First-principles data

We ran transition-state theory on ωB97M-V//r²SCAN+rVV10 on methoxo(methyl)bis(methylcyclopentadienyl)hafnium adsorbed on amorphous Si3N4, surface groups: 4.3 NH2/nm² + 4.3 NH/nm² (1.16 nm² cell, gas at 10 Pa) (remark: not checked against measurements; one patch of a glass that a learned potential made; the slab has a lower form) and found that its log10 of the fractional coverage of physisorbed or chemisorbed intact molecules in equilibrium with the gas at 250 °C, not counting reactions is -5.4.
When the ledge along [01-1] characteristic of vicinal planes tilted towards (111) from the (211) face of Mo (Im-3m) (unreconstructed, one layer high) is calculated with PBEsol (remark: the same calculation in r2SCAN+rVV10 missed its lab check; not converged with the slab's thickness or the k-mesh; depends on the convention for the terraces' area, here their perpendicular projection), the step energy per unit length normalized to that of the step along [-111] is 1.11 and the step formation energy β per unit length extrapolated to infinite terrace width from 6.3–14.4 Å wide terraces is 80.5 meV/Å.
We ran CCSD(T)//PBE0-D3(BJ) on the gas-phase reaction AlH2(Me-amd) → AlH2(CH3NC(CH3)NCH2) + H (Me-amd: N,N'-dimethylacetamidinate) (remark: not checked against measurements) and found that its 298 K enthalpy of reaction is 370.3 kJ/mol.
When a Zn atom (bonded to 5 O at 1.96 to 2.38 Å) in amorphous InGaZnO4 (defect-free, quenched sample 6) is calculated with HSE06 on r²SCAN geometries (remark: such values missed their lab check; a learned potential made the glass), the ⁶⁷Zn quadrupole coupling constant (C_Q) is -19.0 MHz.
When the reaction SnF2I(g) + e⁻ → SnF2⁺(g) + I⁻(g) + e⁻ is calculated with r²SCAN-D4//ωB97X-D3(BJ) (remark: not checked against measurements), the thermochemical onset at 0 K is 8.63 eV.
When the gas-phase dissociative electron attachment e⁻ + NiCl2 → NiCl⁻ + Cl is calculated with r²SCAN-D4//ωB97X-D3(BJ) (remark: not checked against measurements; a ground state's spin is unsure), the thermochemical onset at 0 K is 2.64 eV.
We ran ωB97M-V/SMD//B3LYP-D4 on the aqueous cleavage of the Sn-O bond of Sn(OH)3-OZn(OH)(H2O)2 (a cluster model of an oxide of In, Ga, Zn or Sn, such as IGZO or ITO) by HF with H3O⁺ (3 further explicit waters, etchant at 1 mol/L, its parts already together, a path on which the metal first binds the new group) (remark: this method missed its lab check; includes the metal's uptake of water; the metal may hold too few waters; forms with a further bridge, which can be much lower, were left out) and found that its electronic energy of the product complex relative to the isolated reactants is -243.1 kJ/mol.
We ran r²SCAN+rVV10 on an inhibitor layer of imidazole (bound by imidazole → C3H3N2* + ½ H2) on bare Cu(111) slab (1.48 nm² cell) (remark: this method missed its lab check on layers' densities and losses) and found that its ΔE_rxn per added molecule, 0 → 0.7 nm⁻² is -0.74 eV, its ΔE_rxn per added molecule, 0.7 → 1.3 nm⁻² is -0.69 eV, its ΔE_rxn per added molecule, 1.3 → 2 nm⁻² is -0.75 eV, its ΔE_rxn per added molecule, 2 → 2.7 nm⁻² is -0.54 eV, its ΔE_rxn per added molecule, 2.7 → 3.4 nm⁻² is -0.59 eV and its ΔE_rxn per added molecule, 3.4 → 4 nm⁻² is -0.58 eV.
We ran PBE0-D3(BJ)//ωB97X-D3(BJ) on the gas-phase ion-pair formation e⁻ + WFCl3 → WCl3⁺ + F⁻ + e⁻ (remark: not checked against measurements; a ground state's spin is unsure) and found that its thermochemical onset at 0 K is 9.99 eV.
When the gas-phase dissociation NbCl5(OH2) → NbCl4(OH2) + Cl is calculated with B2GP-PLYP-D3(BJ)//ωB97X-D3(BJ) (remark: not checked against measurements), the bond dissociation energy D_0 is 3.00 eV.
We ran ωB97M-V without VV10//ωB97X-D3(BJ) on gaseous WH4 (name: tungsten tetrahydride) and found that its net dipole moment is 0.00 D.
We ran RPBE//rev-vdW-DF2 on CH3I(a) → CH3(a) + I(a) on the Si-terminated (111) face of NiSi2 (remark: not checked against measurements) and found that its ΔE_r (each adsorbed species calculated separately) is -1.79 eV.
When the reaction iPr-dad* → 2 CH3CH(CH3)NCH* on Al/Ni-terminated NiAl(110) (iPr-dad: 1,4-diisopropyl-1,4-diazabutadiene) is calculated with harmonic transition-state theory on rev-vdW-DF2 (remark: this method missed its lab check on barriers), the log10 of the forward rate constant in s⁻¹ at 200 °C is 4.7, the log10 of the forward rate constant in s⁻¹ at 300 °C is 6.1, the log10 of the forward rate constant in s⁻¹ at 400 °C is 7.1, the log10(k_rev/s⁻¹) at 300 °C, per site at unit coverages is 5.7 and the log₁₀ of the surface reaction probability per collision from the gas phase at 300 °C is 0.0.
When gaseous ZnMe(O2CH)⁺ (doublet, cation of: (formato)(methyl)zinc) is calculated with ωB97X-D3(BJ), the distance between the central Zn atom and a coordinating C atom is 2.192 angstrom, the shortest central atom–ligand distance d(Zn–O) is 1.971 angstrom, the longest Zn–O distance from the central atom to a ligand is 1.976 angstrom, the C-Zn-O bond angle (min.) is 144 degrees, the maximum C-Zn-O angle is 149 degrees and the bond angle ∠(O–Zn–O) is 68 degrees.
We ran r²SCAN ΔSCF on r²SCAN+rVV10 geometries on a Hf atom (bonded to 3 N and 5 C, and to O of the surface) of intact adsorbed HfCp(NMe2)3 on a-HfO2 (6.7 OH/nm²) (coverage 0.84 per nm²) (remark: its lab check passed, but had no case like this; one small patch, and a learned potential made the glass; its calibration, in a metal, may not carry over; at best metastable, as a reacted form is lower; a bond of the surface opens; less sure for a transition metal in a compound) and found that its E_B(Hf 4f7/2) (adsorbate-free surface E_vac = 0, calibrated to one experimental line) is 20.61 eV.
When Ca/Si co-doped rocksalt AlN with 8.33% Ca and 8.33% Si on the cation sites (stress-free, one quasi-random Al40Ca4Si4N48 cell) is calculated with r²SCAN+rVV10, the effective CN of Al is 5.8, the mean bond length around Al is 2.032 angstrom, the effective CN of Si is 5.8, the mean bond length around Si is 1.947 angstrom, the effective CN of Ca is 6.0 and the mean bond length around Ca is 2.222 angstrom.
We ran HISS on a substitutional nitrogen impurity (N_O) in an amorphous oxide of In and Zn in the atomic ratio 5:1 (at an O site originally bonded to In at 2.04 Å, In at 2.11 Å, In at 2.15 Å) (remark: a learned potential made the glass; not checked against measurements, and a related check on crystals missed; one site in one model) and found that its reaction energy ΔE for V_O (charge 0) + ½N2 → filled site (charge -1) with E_F at the conduction band minimum (negative if favourable) is 0.61 eV and its reaction energy ΔE for V_O (charge +2) + ½N2 → filled site (charge -1) with E_F at the conduction band minimum (negative if favourable) is 0.38 eV.
We ran r²SCAN+rVV10 on the etch step (*Ge)SiF3 + H(g) → *Ge• + SiHF3(g) (H• breaking the last Si-Ge back bond, from the Si side; once the site has reacted with 2 F2) on Si0.5Ge0.5(100) (2×1) reconstruction with one F on each atom of the dimers (at a site where one Si atom starts bonded to F at 1.56, F at 1.59, F at 1.59, Ge at 2.36 Å, 1.22 nm² cell) (remark: not checked against measurements; one random arrangement of the alloy) and found that its E_ads of the reactant prior to reaction (more negative = stronger binding) is -0.06 eV and its ΔE_rxn (separated reactants → separated products) is -1.56 eV.
We ran ωB97M-V//r²SCAN+rVV10 on the reaction Mg(C5H5)2(g) + H* → MgC5H5* + C5H6(g) (exchange with a surface group; the molecule's C atom bonds to the surface group's H atom, and the rest of the molecule stays on the surface) at a surface Ga atom on H-passivated In0.25Ga0.75N(0001) (H on three top atoms in four, 1.11 nm² cell) (remark: not checked against measurements; one random arrangement of the alloy) and found that its transition-state energy relative to an intermediate is 1.73 eV, its energy of the transition state above the separated reactants is 0.49 eV, its reverse reaction barrier measured from an intermediate is 0.48 eV and its effective energy barrier including the desorption step (largest climb from any state to any later state) is 1.78 eV.
When the surface reaction CH3C(C)CHCCH3(ads) + O(ads) → CH3C(C)CHCCH2(ads) + OH(ads) on Ru(0001) is calculated with RPBE//rev-vdW-DF2, the E_a relative to separately adsorbed reactants is 1.44 eV.
When an O atom (bonded to 1 In, 1 Ga and 2 Zn; 2.92 Å from the defect) at an O vacancy (charge +2; the missing O was bonded to 1 Ga and 2 Zn; nearest metals Zn at 2.4 Å, Zn at 2.5 Å, Ga at 3.0 Å, Zn at 3.6 Å and Zn at 3.6 Å) in amorphous In-Ga-Zn-O (In:Ga:Zn = 1:1:2) is calculated with r2SCAN (remark: not checked against measurements; a learned potential made the glass; without the cell's charged background, about 0.2 eV higher per unit of positive charge; with the core hole its sign may differ), the O 1s XPS binding energy shift (initial-state approximation) referenced to the mean of all O sites in the defect-free film is -0.05 eV and the initial-state O 1s core-level binding energy shift relative to the same atom in the defect-free structure is 0.46 eV.
We ran scalar-relativistic CCSD(T) on an isolated pair of neutral P and Cr atoms (lowest electronic state found, head-on collision, by centre-of-mass energy) (remark: not checked against measurements) and found that its apsis of the collision at 1 eV is 1.663 angstrom, its apsis of the collision at 3 eV is 1.571 angstrom, its apsis of the collision at 10 eV is 1.392 angstrom, its apsis of the collision at 100 eV is 0.909 angstrom, its apsis of the collision at 300 eV is 0.688 angstrom and its apsis of the collision at 1000 eV is 0.4539 angstrom.
We ran HSE06 on interstitial hydrogen near the interface between Si4O5N2 and Si(001) (0.4 Å into the Si from interface 2, bonded to 1 Si at charge +1, bonded to 1 Si at charge -1) (remark: one site in one model; this method missed its lab check; includes rebonding) and found that its vertical transition level relative to the Si valence band maximum, q = 0 → -1 is 1.35 eV, its structural relaxation energy after vertical charging, q = 0 to q = -1 is 0.33 eV, its vertical transition level relative to the Si valence band maximum, q = -1 → 0 is 0.36 eV, its structural relaxation energy after vertical charging, q = -1 to q = 0 is 0.66 eV and its mass-weighted displacement ΔQ between charge states 0 and -1 is 7.6 amu^½ Å.
When Co3B (Pnma) is calculated with rev-vdW-DF2 (remark: only collinear orders in a small cell were searched), the total magnetic moment per formula unit is 3.44 μB and the largest atom-resolved magnetic moment is 1.19 μB. Measurements on Co3B (Pnma) find an ordered moment of 1.116 μB (for Co, saturation magnetization).
We ran LAK ΔSCF on r²SCAN geometries on an O atom (neighbours Ga at 1.81 Å (which has 4 O), Ga at 1.90 Å (6 O), In at 2.02 Å (5 O); 2.5 Å from the defect) at an O vacancy holding one H (charge +1; as H on metal; the missing O was bonded to 2 In and 2 Ga; nearest metals Ga at 1.8 Å, Ga at 2.2 Å, In at 2.3 Å, In at 2.7 Å and Ga at 3.5 Å) in amorphous In-Ga mixed oxide with a molar In-to-Ga ratio of 1:2 (remark: not checked against measurements; a learned potential made the glass; includes a lasting rearrangement of the glass; without the cell's charged background, about 0.2 eV higher per unit of positive charge) and found that its ΔBE(O 1s) relative to the O mean in the defect-free film is -0.10 eV.
When a 3-atom Ir cluster on Si(100)-(2×1), with one NH2 and one H on each dimer, and every NH2 on the same side of the row (lowest form found, including any reaction with the surface) is calculated with PBEsol (remark: the same calculation in r2SCAN+rVV10 missed its lab check; may include a change of the surface itself; an atom lies within the surface; it reacts with the surface, and a lower structure may well be missing), the E_f/atom, referenced to the bulk metal is 0.82 eV and the average energy per atom needed to remove all atoms of the cluster from the surface to vacuum as free atoms is 7.56 eV.
We ran RPBE//r²SCAN+rVV10 on the reaction HBr(g) → Br(surface) + 1/2 H2(g) on Br/TiN(100) with 2.8 Br atoms nm⁻² adsorbed on the originally clean surface (0.71 nm² cell) (remark: not checked against measurements) and found that its mean energy change of the reaction on going from zero to this coverage is -1.31 eV.
We ran r²SCAN on r²SCAN+rVV10 geometries on an N atom (bonded to 2 C and Al; one of 3 alike) of gaseous tris(diethylamido)aluminium (Al(NEt2)3) (isolated molecule) and found that its atoms-in-molecules (AIM) charge on N in the ground state is -1.52 e and its final-state Bader charge of N, including the core-hole charge is -1.31 e.
We ran ωB97M-V//r²SCAN+rVV10 on Si2H6 on clean monoclinic ZrO2(-111) (coverage 0.75 per nm², reacted: split into SiH3 (on O) and SiH3 (on Zr), 1 Si-Si bond opened) (remark: not checked against measurements; other products may be lower) and found that its reactive adsorption energy from the gas (negative if exothermic) is -1.58 eV.
We ran harmonic transition-state theory on RPBE//rev-vdW-DF2 on the O-transfer step from adsorbed CO2 to the Ir(111) surface, CO2* → CO* + O* (remark: the reactant is unbound in this method, so this means little) and found that its log10 of the forward rate constant in s⁻¹ at 200 °C is 0.6, its log10 of the forward rate constant in s⁻¹ at 300 °C is 2.3 and its log10 of the forward rate constant in s⁻¹ at 400 °C is 3.5.
We ran rev-vdW-DF2 on Sn single atom on defective free-standing 1H-TaS2 monolayer with one missing Ta atom (remark: not checked against measurements; leaving the opening costs more) and found that its penetration barrier through the sheet from the most stable site is 1.02 eV.
When a slab of hexagonal wurtzite Al0.67Sc0.33N(0001) in contact on both sides with the (0001) surface of short-circuited ruthenium electrodes (8 cation planes thick, ordered alloy with zigzag chains of the rarer cation, hcp Ru strained to fit the film, abrupt single-domain model) is calculated with PBEsol on r²SCAN+rVV10 geometries (remark: the same calculation in HSE06 missed its lab check), the electron Schottky barrier height with polarization pointing away from the interface is 1.16 eV, the electron SBH at the interface on the head side of the polarization vector is 1.46 eV, the depth of the valence-band maximum below the electrode Fermi level (P away from the interface) is 1.70 eV and the p-type Schottky barrier with polarisation pointing towards the interface is 1.39 eV.